Task: estimate the GFN1-xTB (tight binding) result for PbSe (space group Pm-3m).
Answer: volume per atom 23 Å3/atom
Measurements on PbSe (Fm-3m) find a volume of 28.71 Å³/atom (diffraction).